First-principles data

As measured, CaMoO4 (I41/a) has a band gap of 4.76 eV (single crystal, optical absorption edge). Within B3LYP, scheelite-type calcium molybdenum oxide is found to have a calculated widest DOS gap near the Fermi level E_F of 5.152 eV and a calculated HOMO-LUMO energy gap ΔE_HL of 5.152 eV.